Calculated properties

| Compound | Space group | Case | experimental value | Theory | Remark | Result |
|---|---|---|---|---|---|---|
| Mg2PbHg3Se3Te3 | Cm | - | - | TASK | - | theoretical smallest direct gap 1.274 eV |
| chalcopyrite copper gallium telluride | I-42d, No. 122 | under uniaxial strain of +1.5% in the [001] direction, other dimensions fixed | unstrained CuGaTe2 (chalcopyrite, I-42d): band gap = 1.23 eV | PBEsol | - | theoretical smallest direct gap 0.274 eV |
| MgZn3S3Se | Amm2 | - | - | HSE06 | - | theoretical smallest direct gap 3.092 eV |
| ordered Hg<sub>0.5</sub>Cd<sub>0.5</sub>Te | P3m1, No. 156 | in the PbCdTe<sub>2</sub> lattice | - | r²SCAN+rVV10 | doubtful: the gap is so narrow that the bands may be crossed or inverted | theoretical smallest direct gap 0.336 eV |
| LaAuZnSb<sub>2</sub> | P3m1, No. 156 | - | - | HSE06 | - | theoretical smallest direct gap 0.199 eV |
| Sn<sub>4</sub>S<sub>7</sub>O | P1, No. 1 | - | - | HSE06 | - | theoretical smallest direct gap 2.637 eV |
| ScInCaSe<sub>3</sub> | Cmcm, No. 63 | - | - | HSE06 | - | theoretical smallest direct gap 1.898 eV |
| Ga2AlBP4 | R3m | -2.25% biaxial strain in the (11-20) plane | - | HSE06 | - | theoretical smallest direct gap 1.517 eV |
| LiSr<sub>2</sub>AgO<sub>4</sub> | P4/mmm, No. 123 | uniaxial strain ε = -1.5% along [001] | - | HSEsol | - | theoretical smallest direct gap 2.462 eV; E<sub>strain</sub> 1.633 meV atom⁻¹; longitudinal stress in uniaxial tension (+) or compression (−) -2.621 GPa |
| RbCa3ZnPAs2 | Pmm2 | - | - | HSE06 | - | theoretical smallest direct gap 0.822 eV; harmonic mean of the directional hole effective masses 0.802 m₀ |
| ordered Ga<sub>0.6</sub>Al<sub>0.4</sub>As<sub>0.2</sub>Sb<sub>0.8</sub> | Imm2, No. 44 | under uniaxial strain of +1.5% in the [010] direction, other dimensions fixed | - | evGW0@r²SCAN | - | theoretical smallest direct gap 1.014 eV |
| KSrRhF6 | P312 | +1.5% biaxial strain in the (11-20) plane | - | RS-DDH | - | theoretical smallest direct gap 7.388 eV |
| ordered AlAs<sub>0.5</sub>Sb<sub>0.5</sub> | R3m, No. 160 | uniaxial strain ε = +0.5% along [11-20] | - | HSE06 | - | theoretical smallest direct gap 1.109 eV |
| BiScS3 | P21/m | on the lattice of BiInS3 | - | HSE06 | - | theoretical smallest direct gap 2.325 eV |
| Ba<sub>2</sub>PSbO<sub>6</sub> | Fm-3m, No. 225 | - | - | HSE06 | - | theoretical smallest direct gap 3.905 eV; harmonic mean of the directional hole effective masses 0.764 m₀ |
| Ga<sub>2</sub>SiTe | I-42d, No. 122 | uniaxial strain ε = +1% along [001] | - | HSE06 | - | theoretical smallest direct gap 1.617 eV |
| ordered BaTe<sub>0.6</sub>S<sub>0.2</sub>Se<sub>0.2</sub> | Cm, No. 8 | applied [001]–[010] shear of +3.6% | - | HSE06 | - | theoretical smallest direct gap 2.689 eV; E<sub>strain</sub> 4.183 meV atom⁻¹; σ<sub>shear</sub> 0.933 GPa |
| ordered ZnGeP<sub>1.5</sub>Sb<sub>0.5</sub> | C2, No. 5 | under uniaxial strain of -3.6% in the [010] direction, other dimensions fixed | - | PBEsol | - | theoretical smallest direct gap 0.632 eV |
| zinc-blende SiGe | F-43m | +1.5% uniaxial strain along [110] | - | HSE06 | - | theoretical smallest direct gap 2.407 eV |
| ordered Cd<sub>0.5</sub>Zn<sub>0.5</sub>S | R3m, No. 160 | uniaxial strain ε = -0.8% along [0001] | - | HSE06 | - | theoretical smallest direct gap 2.477 eV |
| ordered Mg<sub>0.6</sub>Zn<sub>0.4</sub>Se<sub>0.4</sub>Te<sub>0.6</sub> | R3m, No. 160 | +2% biaxial strain parallel to (10-10) | - | HSE06 | - | theoretical smallest direct gap 1.698 eV |
| ordered Mg<sub>0.6</sub>Zn<sub>0.4</sub>O | I4/mmm, No. 139 | at 12 GPa | - | evGW0@r²SCAN | - | theoretical smallest direct gap 6.389 eV |
| La<sub>3</sub>TaO<sub>7</sub> | Cmcm, No. 63 | in the Y<sub>3</sub>TaO<sub>7</sub> lattice | unstrained La3TaO7 (orthorhombic weberite, Cmcm): band gap = 4.6 eV | HSEsol | - | theoretical smallest direct gap 5.316 eV |
| CaCdO<sub>2</sub> | R-3m, No. 166 | - | Cd0.5Ca0.5O (alloy, Fm-3m): optical gap = 2.83 eV | WC | - | theoretical smallest direct gap 2.385 eV |